Relaxed structures from a DFT study of Co on Mg's site in MgAl2O4 (Fd-3m)

They can include metastable forms and reference structures, such as a clean host or a free molecule. Learned potentials proposed many of the starting structures, and made any amorphous part.

A periodic cell (Al24CoMg11O48, net moment 3 μB), relaxed in HSE06:
84
Lattice="-8.0847 -4.0424 4.0424 -4.0424 4.0424 8.0847 -4.0424 8.0847 -4.0424" pbc="T T T"
Al -4.04 6.055 -2.024
O -5.951 6.17 -1.914
O -9.986 3.922 -0.121
O -4.148 6.171 -0.113
O -5.952 7.973 -0.111
Al -2.025 2.017 -0.002
Al -8.077 4.042 -0.003
Al -6.06 6.062 -0.003
O -3.934 1.907 0.11
O -6.168 4.151 0.106
O -7.971 5.952 0.106
Mg -7.072 1.009 1.009
Co -11.115 5.05 1.008
Mg -7.073 9.095 1.007
O -3.936 0.104 1.912
O -10.215 1.906 1.908
O -2.134 1.905 1.907
O -7.971 4.154 1.906
O -6.168 5.953 1.907
Al -2.027 -0.003 2.02
Al -4.045 2.018 2.02
Al -6.059 4.042 2.018
Al -8.077 6.063 2.016
O -8.193 -0.113 2.127
O -5.954 2.131 2.128
O -12.242 3.923 2.135
O -4.15 3.931 2.126
O -9.987 6.182 2.134
O -8.192 7.974 2.128
Mg -5.062 -1.018 3.036
Mg -9.101 3.04 3.022
Mg -5.049 7.07 3.028
O -8.2 -1.905 3.921
O -9.996 -0.113 3.93
O -4.151 2.13 3.93
O -5.951 3.935 3.928
O -8.193 6.171 3.929
O -9.994 7.974 3.93
Al -8.084 0.007 4.038
Al -6.063 2.026 4.04
Al -12.126 4.042 4.045
Al -4.038 4.039 4.035
Al -10.106 6.063 4.045
Al -8.082 8.081 4.04
O -7.975 1.918 4.147
O -6.17 8.187 4.149
O -6.175 0.115 4.151
O -10.217 4.154 4.152
O -12.015 5.952 4.151
O -7.972 9.991 4.151
Mg -11.116 9.094 5.05
Mg -11.113 1.009 5.051
Mg -7.073 5.049 5.05
O -7.971 0.115 5.947
O -3.927 4.151 5.947
O -6.171 1.918 5.952
O -12.017 4.151 5.953
O -10.215 5.953 5.954
O -7.974 8.188 5.952
Al -6.062 0.008 6.061
Al -8.083 2.026 6.06
Al -10.105 4.042 6.063
Al -12.125 6.062 6.062
Al -6.062 8.079 6.061
O -9.995 2.131 6.169
O -8.195 3.935 6.172
O -14.036 6.171 6.172
O -5.952 6.169 6.171
O -12.234 7.973 6.171
Mg -9.087 -1.018 7.06
Mg -5.045 3.04 7.079
Mg -9.094 7.07 7.073
O -8.193 2.13 7.972
O -9.997 3.931 7.973
O -12.236 6.171 7.973
Al -10.103 2.018 8.078
Al -8.088 4.039 8.084
Al -14.147 6.055 8.083
O -10.211 0.105 8.185
O -12.013 1.907 8.188
O -6.176 4.151 8.196
O -10.215 1.906 9.989
Al -10.103 -0.003 10.095
Al -12.124 2.018 10.097

A periodic cell (Al24CoMg11O48, charge -1, net moment 2 μB), relaxed in HSE06 with forces of up to 0.15 eV/Å left:
84
Lattice="-8.0847 -4.0424 4.0424 -4.0424 4.0424 8.0847 -4.0424 8.0847 -4.0424" pbc="T T T"
Al -4.044 6.075 -2.025
Al -6.059 8.072 -2.024
O -5.976 6.151 -1.903
O -9.977 3.88 -0.169
O -4.159 6.16 -0.099
O -5.966 7.965 -0.102
Al -2.01 2.012 -0.007
Al -8.112 4.04 -0.004
Al -6.066 6.058 -0.004
O -3.941 1.904 0.106
O -6.18 4.146 0.111
O -7.967 5.95 0.116
Mg -7.07 1.006 1.004
Mg -7.074 9.1 0.995
Co -11.025 5.14 1.098
O -3.951 0.093 1.916
O -10.215 1.897 1.908
O -2.153 1.901 1.907
O -7.965 4.154 1.912
O -6.171 5.951 1.913
Al -4.048 2.007 2.015
Al -6.067 4.038 2.012
Al -8.075 6.074 2.03
Al -10.088 8.103 2.034
O -8.194 -0.105 2.116
O -5.955 2.128 2.126
O -12.291 3.88 2.145
O -4.158 3.925 2.123
O -8.166 8 2.141
O -9.922 6.25 2.2
Mg -9.118 3.048 3.005
Mg -5.052 7.08 3.028
Mg -5.084 -1.044 3.055
O -8.244 -1.897 3.878
O -10.006 -0.105 3.929
O -4.16 2.13 3.921
O -5.952 3.928 3.921
Al -8.084 -0.025 4.039
Al -6.07 2.024 4.04
Al -12.127 4.04 4.011
Al -4.036 4.036 4.03
Al -10.092 6.075 4.047
O -8.168 6.185 3.955
O -9.982 8 3.956
Al -8.074 8.09 4.048
O -7.979 1.917 4.143
O -6.171 0.126 4.157
O -10.211 4.154 4.157
O -12.006 5.95 4.156
O -6.166 8.2 4.151
O -7.969 9.981 4.154
Mg -11.128 9.1 5.048
Mg -11.119 1.006 5.052
Mg -7.071 5.038 5.052
O -12.011 4.146 5.942
O -3.931 4.144 5.922
O -7.966 0.126 5.951
O -6.163 1.93 5.96
O -10.21 5.951 5.951
O -7.971 8.2 5.957
Al -8.082 2.024 6.053
Al -10.11 4.038 6.056
Al -12.127 6.058 6.057
O -14.025 6.151 6.147
Al -14.147 8.072 6.063
Al -6.062 8.084 6.06
O -9.997 2.128 6.167
O -8.201 3.928 6.17
O -5.971 6.176 6.152
O -12.224 7.965 6.156
Mg -9.067 -1.044 7.039
Mg -5.015 3.063 7.107
Mg -9.095 7.08 7.07
O -8.202 2.13 7.963
O -9.999 3.925 7.965
O -12.221 6.159 7.963
Al -10.107 2.007 8.075
Al -8.093 4.036 8.086
Al -14.147 6.075 8.078
O -10.207 0.093 8.172
O -12.016 1.904 8.182
O -6.201 4.143 8.191
O -10.215 1.901 9.97
Al -12.129 2.012 10.112

A periodic cell (Al24CoMg11O48, charge +3), relaxed in HSE06 with forces of up to 0.19 eV/Å left:
84
Lattice="-8.0847 -4.0424 4.0424 -4.0424 4.0424 8.0847 -4.0424 8.0847 -4.0424" pbc="T T T"
Al -4.014 5.943 -2.04
O -5.882 6.214 -1.952
O -4.097 6.231 -0.179
O -5.888 8.005 -0.171
Al -2.106 1.983 0.023
O -10.135 4.06 0.046
Al -7.99 4.072 0.012
Al -6.018 6.084 -0.03
O -3.95 1.895 0.122
O -6.134 4.182 0.086
O -7.942 5.97 0.089
Mg -7.09 1.009 1.033
Co -11.115 5.048 1.007
Mg -7.073 9.096 0.997
O -3.961 0.101 1.917
O -10.208 1.853 1.915
O -2.136 1.891 1.902
O -7.955 4.181 1.886
O -6.128 5.975 1.871
Al -2.115 0.011 1.997
Al -4.066 2.019 2.027
Al -6.024 4.048 2.012
O -12.077 4.062 1.989
O -10.142 6.029 1.977
Al -7.984 6.055 1.985
O -5.965 2.149 2.124
O -4.136 3.929 2.102
O -8.246 7.92 2.092
O -8.162 -0.184 2.186
Mg -5.084 -1.009 3.033
Mg -9.106 3.069 3.017
Mg -5.023 7.045 3.028
O -4.155 2.133 3.926
O -5.938 3.966 3.911
O -8.257 6.13 3.867
O -10.03 7.92 3.877
O -9.936 -0.184 3.96
Al -6.062 2.07 4.029
Al -4.034 4.032 4.004
Al -8.1 8.026 4.022
O -8.044 -2.064 4.078
Al -8.068 0.109 4.055
O -7.982 1.959 4.141
Al -12.11 4.074 4.132
Al -10.138 6.055 4.14
O -6.187 0.138 4.155
O -10.236 4.181 4.169
O -12.033 5.972 4.18
O -6.175 8.117 4.16
O -7.97 9.938 4.154
Mg -11.089 1.009 5.033
Mg -11.125 9.096 5.049
Mg -7.072 5.049 5.05
O -7.966 0.138 5.936
O -6.176 1.958 5.948
O -3.914 4.146 5.941
O -7.962 8.116 5.947
Al -6.085 0.112 6.037
O -12.037 4.182 5.989
O -10.251 5.975 5.995
Al -8.094 2.071 6.06
Al -10.111 4.048 6.099
Al -12.153 6.083 6.104
Al -6.039 8.016 6.083
O -9.999 2.149 6.157
O -8.212 3.967 6.185
O -5.89 6.115 6.233
O -14.075 6.213 6.24
O -12.293 8.005 6.234
Mg -9.09 -1.009 7.039
Mg -5.04 3.042 7.082
Mg -9.094 7.046 7.1
O -8.197 2.134 7.968
O -10.019 3.929 7.988
O -12.301 6.23 8.025
Al -10.096 2.02 8.055
Al -8.117 4.033 8.089
Al -14.163 5.944 8.109
O -10.206 0.102 8.162
O -12.001 1.894 8.173
O -6.18 4.146 8.207
Al -10.124 0.01 10.007
O -10.22 1.89 9.986
Al -12.099 1.983 10.016

A periodic cell (Al24CoMg11O48, charge -2, net moment 1 μB), relaxed in HSE06 with forces of up to 0.16 eV/Å left:
84
Lattice="-8.0847 -4.0424 4.0424 -4.0424 4.0424 8.0847 -4.0424 8.0847 -4.0424" pbc="T T T"
Al -4.037 6.096 -2.02
Al -6.06 8.061 -2.012
O -5.965 6.141 -1.905
O -9.958 3.88 -0.159
O -4.149 6.147 -0.086
O -5.965 7.962 -0.087
Al -2.075 1.982 -0.02
Al -8.112 4.039 -0.002
Al -6.052 6.056 -0.005
O -3.97 1.886 0.111
O -6.167 4.143 0.11
O -7.922 5.938 0.122
Co -11.074 5.691 0.94
Mg -7.063 0.997 1.031
Mg -7.09 9.099 0.99
O -10.206 1.894 1.915
O -2.188 1.877 1.905
O -7.945 4.144 1.913
O -6.158 5.946 1.919
Al -10.099 -0.006 2.025
O -3.986 0.062 1.95
Al -4.064 1.978 2.032
Al -6.051 4.038 2.004
Al -8.059 6.058 2.035
O -8.184 -0.136 2.13
O -5.954 2.149 2.121
O -4.148 3.919 2.109
O -8.176 7.984 2.139
O -12.281 3.889 2.165
O -9.88 6.156 2.264
Mg -9.123 3.064 3.002
Mg -5.055 7.082 3.03
Mg -5.198 -1.125 3.162
O -8.368 -2.026 3.782
O -9.988 -0.136 3.937
O -4.151 2.148 3.918
O -5.937 3.951 3.913
O -9.984 7.987 3.945
Al -12.123 4.04 4.007
Al -4.002 4.022 4.006
O -8.15 6.193 3.974
Al -8.076 8.092 4.048
Al -8.029 -0.088 4.07
O -6.129 0.264 4.142
O -7.987 1.953 4.142
Al -6.077 2.079 4.056
Al -10.085 6.059 4.073
O -10.21 4.143 4.183
O -12 5.942 4.186
O -6.161 8.21 4.153
O -7.965 9.986 4.157
Mg -7.082 5.02 5.046
Mg -11.129 9.102 5.037
Mg -11.092 0.995 5.053
O -3.921 4.117 5.893
Al -6.064 -0.015 6.044
O -7.975 0.213 5.976
O -6.157 1.975 5.976
Al -8.07 2.057 6.047
O -12.013 4.145 5.953
O -10.206 5.945 5.966
O -7.969 8.21 5.963
Al -10.117 4.033 6.072
Al -12.129 6.054 6.068
O -6.008 6.182 6.116
Al -14.135 8.061 6.063
O -10.002 2.138 6.169
O -8.211 3.941 6.188
O -14.028 6.139 6.151
O -12.21 7.959 6.155
Mg -8.995 -1.107 6.96
Mg -5.01 3.082 7.118
Mg -9.092 7.082 7.069
O -8.208 2.134 7.966
O -10.015 3.916 7.972
O -12.207 6.145 7.973
O -10.179 0.063 8.139
Al -10.096 1.979 8.058
Al -8.119 4.013 8.125
Al -14.141 6.09 8.084
O -12.017 1.889 8.158
O -6.237 4.113 8.205
O -10.217 1.871 9.92
Al -12.142 1.983 10.063

A periodic cell (Al24CoMg11O48, charge +3, net moment 4 μB), relaxed in HSE06 with forces of up to 0.11 eV/Å left:
84
Lattice="-8.0847 -4.0424 4.0424 -4.0424 4.0424 8.0847 -4.0424 8.0847 -4.0424" pbc="T T T"
Al -4.024 5.987 -2.036
O -5.906 6.207 -1.938
O -4.12 6.212 -0.157
O -5.91 7.996 -0.149
Al -2.073 2.002 0.013
O -10.081 4.012 -0.023
Al -8.022 4.06 0.004
Al -6.036 6.077 -0.02
O -3.948 1.896 0.115
O -6.148 4.169 0.095
O -7.956 5.961 0.1
Mg -7.098 1.011 1.009
Co -11.114 5.054 1.009
Mg -7.06 9.089 1.015
O -3.949 0.11 1.915
O -10.211 1.879 1.911
O -2.132 1.902 1.908
O -7.967 4.168 1.894
O -6.146 5.957 1.887
Al -2.072 0.005 2.016
Al -4.051 2.014 2.025
O -12.145 4.012 2.041
Al -6.057 4.048 1.999
O -10.083 6.102 2.039
Al -8.02 6.057 1.998
O -5.966 2.136 2.123
O -4.151 3.916 2.124
O -8.226 7.939 2.107
O -8.176 -0.159 2.165
Mg -5.061 -1.018 3.035
Mg -9.11 3.056 3.012
Mg -5.042 7.059 3.023
O -9.958 -0.159 3.946
O -4.149 2.132 3.936
O -5.946 3.935 3.917
O -8.235 6.147 3.888
O -10.016 7.939 3.896
O -8.109 -1.989 4.014
Al -8.08 0.06 4.042
Al -6.059 2.041 4.033
Al -4.03 4.034 4.03
Al -8.09 8.052 4.032
O -7.981 1.939 4.141
Al -12.118 4.06 4.101
Al -10.124 6.057 4.103
O -6.184 0.133 4.159
O -10.229 4.168 4.155
O -12.022 5.961 4.166
O -6.174 8.146 4.155
O -7.97 9.965 4.152
Mg -11.113 1.011 5.025
Mg -7.078 5.069 5.045
Mg -11.108 9.089 5.063
O -7.964 0.133 5.939
O -3.918 4.157 5.946
O -7.968 8.146 5.949
O -6.169 1.943 5.953
O -12.028 4.169 5.975
O -10.236 5.957 5.977
Al -6.061 0.064 6.061
Al -8.089 2.041 6.064
Al -10.124 4.048 6.065
Al -12.143 6.077 6.087
Al -6.06 8.049 6.063
O -9.999 2.136 6.156
O -8.205 3.935 6.177
O -5.913 6.138 6.209
O -14.06 6.207 6.216
O -12.271 7.996 6.213
Mg -9.087 -1.017 7.062
Mg -5.035 3.036 7.088
Mg -9.099 7.059 7.08
O -8.186 2.132 7.973
O -9.998 3.916 7.971
O -12.28 6.212 8.002
Al -10.098 2.014 8.071
Al -8.092 4.034 8.092
Al -14.158 5.988 8.098
O -10.207 0.11 8.173
O -12.007 1.896 8.174
O -6.176 4.157 8.205
O -10.214 1.902 9.99
Al -12.11 2.002 10.049
Al -10.106 0.005 10.05

A periodic cell (Al24CoMg11O48, charge +3), relaxed in DD-RSH-CAM with forces of up to 0.26 eV/Å left:
84
Lattice="-8.0847 -4.0424 4.0424 -4.0424 4.0424 8.0847 -4.0424 8.0847 -4.0424" pbc="T T T"
Al -4.012 5.926 -2.042
O -5.873 6.22 -1.951
O -4.1 6.237 -0.187
O -5.879 8.004 -0.178
Al -2.121 1.981 0.027
Al -7.975 4.076 0.014
Al -6.015 6.087 -0.034
O -3.955 1.889 0.127
O -10.146 4.074 0.057
O -6.129 4.187 0.088
O -7.934 5.968 0.091
Mg -7.089 1.008 1.036
Co -11.113 5.048 1.009
Mg -7.076 9.098 0.996
O -3.964 0.105 1.912
O -10.211 1.843 1.912
O -2.144 1.885 1.9
O -7.947 4.186 1.882
O -6.124 5.973 1.865
Al -2.128 0.01 1.998
Al -4.068 2.022 2.027
Al -6.024 4.049 2.01
O -12.065 4.075 1.977
O -10.153 6.02 1.968
Al -7.97 6.053 1.98
O -5.959 2.155 2.125
O -4.142 3.928 2.107
O -8.253 7.91 2.094
O -8.165 -0.192 2.195
Mg -5.087 -1.011 3.035
Mg -9.108 3.073 3.015
Mg -5.022 7.044 3.028
O -4.156 2.139 3.92
O -5.936 3.962 3.905
O -8.263 6.135 3.86
O -10.029 7.91 3.87
O -9.927 -0.192 3.958
Al -6.058 2.072 4.025
Al -4.036 4.031 4.004
Al -8.102 8.023 4.02
O -8.036 -2.079 4.086
Al -8.065 0.123 4.057
O -7.975 1.965 4.147
Al -12.108 4.076 4.147
O -6.19 0.148 4.16
O -10.241 4.186 4.176
O -12.031 5.968 4.189
Al -10.141 6.053 4.154
O -6.178 8.111 4.164
O -7.965 9.929 4.157
Mg -11.087 1.008 5.034
Mg -11.127 9.098 5.047
Mg -7.072 5.047 5.05
O -7.963 0.147 5.932
O -6.18 1.963 5.942
O -3.91 4.149 5.934
O -7.958 8.111 5.945
Al -6.086 0.126 6.036
O -12.034 4.187 5.993
O -10.258 5.973 5.999
Al -8.097 2.072 6.065
Al -10.112 4.049 6.099
Al -12.157 6.087 6.107
Al -6.037 8.011 6.086
O -9.998 2.155 6.163
O -8.217 3.962 6.186
O -5.881 6.116 6.241
O -14.074 6.22 6.25
O -12.301 8.004 6.244
Mg -9.087 -1.012 7.036
Mg -5.038 3.046 7.084
Mg -9.094 7.044 7.101
O -8.202 2.138 7.966
O -10.016 3.928 7.98
O -12.309 6.237 8.023
Al -10.095 2.021 8.055
Al -8.119 4.031 8.086
Al -14.165 5.927 8.111
O -10.21 0.105 8.157
O -11.996 1.889 8.167
O -6.189 4.15 8.213
Al -10.125 0.01 9.993
O -10.222 1.885 9.978
Al -12.095 1.981 10.002

A periodic cell (Al24CoMg11O48, charge +3, net moment 4 μB), relaxed in DD-RSH-CAM with forces of up to 0.12 eV/Å left:
84
Lattice="-8.0847 -4.0424 4.0424 -4.0424 4.0424 8.0847 -4.0424 8.0847 -4.0424" pbc="T T T"
Al -4.029 5.962 -2.036
O -5.907 6.194 -1.935
O -4.112 6.22 -0.165
O -5.893 7.991 -0.156
O -10.127 3.964 -0.052
Al -2.096 1.999 0.018
Al -7.996 4.059 0.006
Al -6.02 6.077 -0.035
O -3.943 1.9 0.128
O -6.147 4.176 0.107
O -7.944 5.961 0.107
Co -11.208 4.93 0.911
Mg -7.082 1.007 1.027
Mg -7.071 9.101 0.985
O -3.951 0.11 1.914
O -10.218 1.859 1.904
O -2.131 1.889 1.904
O -7.979 4.195 1.888
O -6.125 5.974 1.877
Al -2.103 0.002 2.007
Al -4.052 2.021 2.028
O -12.17 3.968 1.996
Al -6.021 4.049 2.011
O -10.064 5.884 2.033
Al -7.944 6.071 1.992
O -5.961 2.151 2.133
O -4.142 3.925 2.116
O -8.261 7.927 2.098
O -8.164 -0.165 2.192
Mg -5.069 -1.009 3.031
Mg -9.1 3.04 3.02
Mg -5.015 7.06 3.034
O -4.168 2.142 3.925
O -5.943 3.967 3.899
O -8.253 6.154 3.872
O -10.025 7.93 3.867
O -8.113 -2.05 4.01
O -9.932 -0.165 3.959
Al -6.062 2.086 4.017
Al -4.034 4.043 4.013
Al -8.087 8.044 4.034
Al -8.063 0.091 4.062
Al -12.115 4.062 4.123
O -10.232 4.204 4.133
O -7.976 9.941 4.146
O -6.173 0.113 4.205
O -7.967 1.939 4.154
O -12.012 5.965 4.178
Al -10.129 6.079 4.189
O -6.18 8.137 4.158
Mg -11.097 1.007 5.041
Mg -7.069 5.057 5.053
Mg -11.138 9.104 5.054
O -6.184 2.014 5.939
O -3.913 4.156 5.934
O -7.964 8.137 5.943
O -7.924 0.121 5.952
O -12.014 4.176 5.972
O -10.246 5.974 6.002
Al -6.055 0.242 6.074
Al -8.108 2.086 6.06
Al -10.112 4.05 6.104
Al -12.159 6.076 6.102
Al -6.039 8.033 6.083
O -9.992 2.154 6.16
O -8.224 3.968 6.179
O -5.904 6.142 6.219
O -14.058 6.192 6.213
O -12.279 7.989 6.228
Mg -9.093 -1.008 7.055
Mg -5.039 3.068 7.084
Mg -9.086 7.06 7.109
O -8.199 2.144 7.956
O -10.007 3.925 7.981
O -12.287 6.218 8.009
Al -10.096 2.022 8.072
Al -8.11 4.043 8.09
Al -14.158 5.962 8.093
O -10.21 0.111 8.171
O -11.995 1.901 8.179
O -6.189 4.156 8.21
Al -10.117 0.001 10.02
O -10.219 1.889 9.992
Al -12.105 1.999 10.027

A periodic cell (Al24CoMg11O48, charge +2, net moment 5 μB), relaxed in DD-RSH-CAM:
84
Lattice="-8.0847 -4.0424 4.0424 -4.0424 4.0424 8.0847 -4.0424 8.0847 -4.0424" pbc="T T T"
Al -4.021 5.987 -2.037
O -5.899 6.207 -1.937
O -4.119 6.216 -0.163
O -5.903 7.991 -0.157
Al -2.076 1.996 0.014
O -10.089 4.019 -0.014
Al -8.022 4.063 0.009
Al -6.032 6.076 -0.022
O -3.937 1.898 0.118
O -6.153 4.174 0.098
O -7.95 5.96 0.1
Mg -7.085 1.008 1.024
Co -11.114 5.051 1.009
Mg -7.073 9.095 1.001
O -3.943 0.109 1.909
O -10.213 1.873 1.909
O -2.135 1.895 1.899
O -7.959 4.174 1.89
O -6.15 5.962 1.88
Al -2.081 0.01 2.002
Al -4.057 2.02 2.022
O -12.137 4.018 2.033
Al -6.036 4.045 2.015
O -10.089 6.085 2.033
Al -8.02 6.055 1.996
O -5.956 2.145 2.13
O -4.145 3.926 2.116
O -8.232 7.931 2.109
O -8.178 -0.164 2.172
Mg -5.067 -1.007 3.027
Mg -9.096 3.051 3.026
Mg -5.034 7.055 3.028
O -9.951 -0.164 3.944
O -4.157 2.136 3.922
O -5.94 3.947 3.914
O -8.239 6.148 3.884
O -10.013 7.931 3.891
O -8.097 -2.009 4.025
Al -6.062 2.049 4.033
Al -4.037 4.036 4.017
Al -8.093 8.046 4.029
Al -8.071 0.067 4.051
O -7.974 1.932 4.149
Al -12.113 4.063 4.1
Al -10.127 6.055 4.103
O -6.185 0.126 4.158
O -10.232 4.173 4.164
O -12.023 5.96 4.173
O -6.177 8.151 4.16
O -7.967 9.956 4.155
Mg -11.098 1.008 5.038
Mg -11.121 9.095 5.05
Mg -7.072 5.049 5.05
O -7.965 0.126 5.938
O -6.178 1.93 5.945
O -3.918 4.153 5.943
O -7.963 8.151 5.945
Al -6.077 0.069 6.045
O -12.025 4.174 5.969
O -10.242 5.963 5.973
Al -8.09 2.049 6.061
Al -10.108 4.045 6.086
Al -12.144 6.076 6.09
Al -6.048 8.041 6.075
O -9.993 2.145 6.166
O -8.208 3.947 6.183
O -5.906 6.14 6.216
O -14.059 6.206 6.223
O -12.28 7.991 6.22
Mg -9.096 -1.007 7.056
Mg -5.048 3.035 7.074
Mg -9.094 7.055 7.088
O -8.2 2.136 7.966
O -10.006 3.926 7.978
O -12.285 6.216 8.004
Al -10.101 2.02 8.065
Al -8.105 4.036 8.086
Al -14.159 5.987 8.101
O -10.214 0.109 8.18
O -12.004 1.898 8.186
O -6.18 4.153 8.204
Al -10.121 0.01 10.042
O -10.224 1.895 9.987
Al -12.108 1.996 10.046

A periodic cell (Al24CoMg11O48, charge +1, net moment 4 μB), relaxed in DD-RSH-CAM:
84
Lattice="-8.0847 -4.0424 4.0424 -4.0424 4.0424 8.0847 -4.0424 8.0847 -4.0424" pbc="T T T"
Al -4.032 6.024 -2.031
O -5.925 6.189 -1.924
O -10.044 3.959 -0.061
O -4.138 6.193 -0.14
O -5.921 7.979 -0.143
Al -2.042 2.011 0.01
Al -8.06 4.047 0.006
Al -6.049 6.067 -0.013
O -3.928 1.904 0.114
O -6.169 4.163 0.105
O -7.965 5.952 0.104
Mg -7.079 1.009 1.017
Co -11.116 5.051 1.007
Mg -7.071 9.092 1.002
O -3.928 0.114 1.904
O -10.217 1.889 1.906
O -2.126 1.902 1.904
O -7.971 4.164 1.898
O -6.167 5.955 1.891
Al -2.042 0.003 2.005
Al -4.044 2.023 2.019
Al -6.052 4.043 2.016
Al -8.059 6.06 2.003
O -5.95 2.14 2.131
O -4.15 3.93 2.127
O -12.183 3.959 2.079
O -10.044 6.143 2.078
O -8.215 7.95 2.119
O -8.188 -0.138 2.154
Mg -5.053 -1.002 3.023
Mg -9.093 3.033 3.03
Mg -5.043 7.064 3.027
O -9.969 -0.138 3.935
O -4.154 2.137 3.923
O -5.945 3.936 3.921
O -8.223 6.162 3.9
O -10.003 7.95 3.907
O -8.144 -1.944 3.979
Al -8.075 0.032 4.047
Al -6.061 2.032 4.036
Al -4.04 4.041 4.032
Al -8.09 8.065 4.033
Al -12.116 4.048 4.063
Al -10.12 6.06 4.064
O -6.178 0.118 4.153
O -7.97 1.917 4.153
O -10.224 4.164 4.151
O -12.019 5.952 4.157
O -6.178 8.173 4.157
O -7.968 9.973 4.154
Mg -11.106 1.009 5.043
Mg -7.072 5.055 5.05
Mg -11.12 9.092 5.052
O -7.969 0.118 5.945
O -6.178 1.916 5.944
O -7.966 8.173 5.944
O -12.017 4.163 5.953
O -3.924 4.155 5.952
O -10.231 5.955 5.955
Al -6.071 0.032 6.051
Al -8.087 2.032 6.062
Al -10.106 4.043 6.071
Al -12.136 6.067 6.073
Al -6.054 8.064 6.068
O -9.991 2.14 6.173
O -8.201 3.936 6.177
O -14.046 6.189 6.197
O -5.923 6.16 6.2
O -12.265 7.98 6.201
Mg -9.099 -1.002 7.07
Mg -5.052 3.025 7.07
Mg -9.095 7.064 7.079
O -8.199 2.137 7.968
O -9.996 3.93 7.973
O -12.263 6.192 7.984
Al -10.103 2.023 8.078
Al -8.09 4.041 8.083
Al -14.153 6.024 8.09
O -10.218 0.114 8.195
O -12.008 1.904 8.195
O -6.17 4.155 8.198
O -10.219 1.901 9.996
Al -10.117 0.002 10.081
Al -12.113 2.011 10.081

A periodic cell (Al24CoMg11O48, net moment 3 μB), relaxed in DD-RSH-CAM:
84
Lattice="-8.0847 -4.0424 4.0424 -4.0424 4.0424 8.0847 -4.0424 8.0847 -4.0424" pbc="T T T"
Al -4.043 6.057 -2.022
O -5.951 6.174 -1.908
O -9.979 3.916 -0.128
O -4.156 6.173 -0.114
O -5.95 7.967 -0.115
Al -2.025 2.02 -0.003
Al -8.08 4.039 -0.005
Al -6.062 6.061 -0.002
O -3.93 1.905 0.111
O -6.176 4.154 0.111
O -7.968 5.946 0.113
Mg -7.07 1.008 1.008
Co -11.116 5.051 1.008
Mg -7.074 9.095 1.005
O -3.931 0.111 1.905
O -10.22 1.905 1.902
O -2.134 1.905 1.904
O -7.969 4.157 1.903
O -6.175 5.948 1.904
Al -2.027 -0.003 2.019
Al -4.041 2.019 2.018
Al -6.062 4.041 2.018
Al -8.08 6.064 2.02
O -8.197 -0.113 2.13
O -5.946 2.135 2.132
O -12.253 3.914 2.146
O -4.156 3.927 2.133
O -9.979 6.189 2.144
O -8.194 7.973 2.132
Mg -5.055 -1.016 3.033
Mg -9.098 3.034 3.024
Mg -5.052 7.073 3.029
O -8.21 -1.897 3.913
O -9.993 -0.113 3.925
O -4.156 2.136 3.923
O -5.947 3.926 3.924
O -8.194 6.177 3.929
O -9.99 7.973 3.928
Al -8.084 0.004 4.039
Al -6.063 2.021 4.039
Al -12.126 4.039 4.045
Al -4.04 4.041 4.039
Al -10.103 6.064 4.043
Al -8.084 8.083 4.039
O -6.177 0.114 4.154
O -7.97 1.91 4.152
O -10.219 4.157 4.153
O -12.009 5.947 4.154
O -6.177 8.197 4.154
O -7.966 9.989 4.156
Mg -7.072 5.049 5.05
Mg -11.116 9.096 5.049
Mg -11.115 1.009 5.052
O -7.969 0.114 5.946
O -6.176 1.909 5.947
O -12.011 4.154 5.948
O -3.925 4.155 5.946
O -10.219 5.948 5.948
O -7.968 8.195 5.946
Al -6.061 0.004 6.062
Al -8.083 2.021 6.059
Al -10.104 4.041 6.06
Al -12.125 6.062 6.061
Al -6.062 8.083 6.061
O -9.99 2.135 6.176
O -8.198 3.926 6.175
O -14.031 6.172 6.17
O -5.95 6.176 6.172
O -12.236 7.968 6.171
Mg -9.09 -1.015 7.068
Mg -5.047 3.032 7.075
Mg -9.094 7.073 7.071
O -8.199 2.136 7.966
O -9.989 3.926 7.967
O -12.235 6.172 7.966
Al -10.105 2.019 8.082
Al -8.083 4.041 8.083
Al -14.143 6.059 8.079
O -10.217 0.111 8.194
O -12.011 1.905 8.193
O -6.176 4.155 8.196
O -10.218 1.904 9.988
Al -10.102 -0.004 10.099
Al -12.126 2.02 10.098
